According to LDA, Cd₂AuAg (Fm-3m, cubic) (lattice parameters set to Mg₂AuAg values) (remark: without LO-TO splitting) has a top optical phonon of 156 cm⁻¹. According to LDA, ordered Zr₀.₅Ti₀.₅S₂ (P-3m1, trigonal) (biaxial ε∥ = +1.2%, (0001) plane) (remark: without LO-TO splitting) has a top optical phonon of 366 cm⁻¹. At the CHGNet 0.3.0 (machine-learned potential) level, hcp Pd (P63/mmc) (remark: without LO-TO splitting) shows a top optical phonon of 173 cm⁻¹. At the SevenNet-0 (machine-learned potential) level, Co2NiAl6 (P-3m1) (remark: without LO-TO splitting) shows a top optical phonon of 300 cm⁻¹. According to PBE, NaRuO₂ (R-3m, rhombohedral) (-4.5% [0001] uniaxial strain, lateral dimensions fixed) (remark: without LO-TO splitting) has a top optical phonon of 473 cm⁻¹. According to vdW-DF, hafnium(IV) telluride (HfTe₂) (P-3m1, trigonal) (remark: without LO-TO splitting) has a top optical phonon of 170 cm⁻¹. According to SevenNet-l3i5+D3(BJ) (machine-learned potential), ordered Ge₂.₅Sn₀.₅N₄ (I-4, tetragonal) (remark: without LO-TO splitting) has a top optical phonon of 834 cm⁻¹. At the MACE-MPA-0 (machine-learned potential) level, RuCo₂IrSi₈ (Pmmm, orthorhombic) (remark: without LO-TO splitting) shows a top optical phonon of 361 cm⁻¹. According to PET-OMat-S (machine-learned potential), GeZrO₃ (Amm2, orthorhombic) (lattice parameters set to GeSnO₃ values) (remark: without LO-TO splitting) has a top optical phonon of 626 cm⁻¹. According to PBE, ordered ZnS₀.₅Se₀.₅ (P3m1, trigonal) (pressurized to 3 GPa) (remark: without LO-TO splitting) has a top optical phonon of 333 cm⁻¹. When unstrained Lu2O3 (Ia-3) is measured, the highest zone-centre phonon is 612 cm⁻¹ (Raman). At the PBEsol level, A-type lutetium(III) oxide (biaxial ε∥ = -0.75%, (0001) plane) (remark: without LO-TO splitting) shows a top optical phonon of 542 cm⁻¹. According to GFN1-xTB (tight binding), hcp metallic rhodium (P6₃/mmc, hexagonal) (pressurized to 3 GPa) (remark: without LO-TO splitting) has a top optical phonon of 190 cm⁻¹. According to LDA, antiperovskite Ti₃AlN (pressurized to 6 GPa) (remark: without LO-TO splitting) has a top optical phonon of 710 cm⁻¹. As measured, K2PtC2 (P-3m1) has a highest zone-centre phonon of 1840 cm⁻¹ (powder, Raman). At the PBEsol level, K₂PtC₂ (P-3m1, trigonal) (remark: without LO-TO splitting) shows a top optical phonon of 1804 cm⁻¹. According to MACE-MPA-0 (machine-learned potential), InAlO₃ (R-3c, rhombohedral) (remark: without LO-TO splitting) has a top optical phonon of 667 cm⁻¹. According to PBEsol, NaPb (P4/mmm, tetragonal) (remark: without LO-TO splitting) has a top optical phonon of 160 cm⁻¹. According to MACE-MPA-0 (machine-learned potential), KAs4O6I (P6/mmm) (remark: without LO-TO splitting) has a top optical phonon of 732 cm⁻¹. According to PBEsol, ordered Sc₀.₅In₀.₅N (Cmmm, orthorhombic) (remark: without LO-TO splitting) has a top optical phonon of 570 cm⁻¹. In the lab, CuCl (F-43m) shows a highest zone-centre phonon of 173 cm⁻¹ (single crystal, 80 K, Raman). According to CHGNet 0.3.0+D3(BJ) (machine-learned potential), zincblende copper monochloride (F-43m, cubic) (remark: without LO-TO splitting) has a top optical phonon of 203 cm⁻¹. At the MACE-MPA-0 (machine-learned potential) level, SnCSi₂O₈ (Cmmm, orthorhombic) (remark: without LO-TO splitting) shows a top optical phonon of 932 cm⁻¹. At the PBEsol level, Mg2Pb (Fm-3m) (+1% uniaxial strain along [110]) (remark: without LO-TO splitting) shows a top optical phonon of 206 cm⁻¹. At the PBE level, CdHgS2 (P3m1) (+1% uniaxial strain along [0001]) (remark: without LO-TO splitting) shows a top optical phonon of 280 cm⁻¹. According to PET-OMat-S (machine-learned potential), KPS₃ (C2/m, monoclinic) (remark: without LO-TO splitting) has a top optical phonon of 636 cm⁻¹. According to SevenNet-0 (machine-learned potential), Sr6CN2S (P4/mmm) (remark: without LO-TO splitting) has a top optical phonon of 424 cm⁻¹. At the PET-OMat-S (machine-learned potential) level, ErPtCu4 (F-43m) (remark: without LO-TO splitting) shows a top optical phonon of 299 cm⁻¹. Experimentally, AlAs (zinc blende, F-43m) has a highest zone-centre phonon of 363 cm⁻¹ (Raman). At the GFN1-xTB (tight binding) level, wurtzite aluminium arsenide (P6₃mc, hexagonal) (remark: without LO-TO splitting) shows a top optical phonon of 343 cm⁻¹. At the PBEsol level, PtAu (P-6m2, hexagonal) (biaxial ε∥ = +1.5%, (0001) plane) (remark: without LO-TO splitting) shows a top optical phonon of 169 cm⁻¹. According to revPBE, MoAl₂ (I4/mmm, tetragonal) (remark: without LO-TO splitting) has a top optical phonon of 303 cm⁻¹. At the PET-OMat-S (machine-learned potential) level, BiCo₆InN₂ (P4/mmm, tetragonal) (remark: without LO-TO splitting) shows a top optical phonon of 539 cm⁻¹. According to LDA, GaAl₂ (P-3m1, trigonal) (remark: without LO-TO splitting) has a top optical phonon of 269 cm⁻¹. In experiments on Si0.5Ge0.5 (diamond-type random alloy, Fd-3m), the highest zone-centre phonon is 490 cm⁻¹ (film, 300 K, Raman scattering). At the LDA level, ordered Si₀.₅Ge₀.₅ (P-3m1, trigonal) (remark: without LO-TO splitting) shows a top optical phonon of 491 cm⁻¹. According to PBEsol, ordered Si₀.₂₅Ge₀.₇₅ (P-6m2, hexagonal) (remark: without LO-TO splitting) has a top optical phonon of 452 cm⁻¹.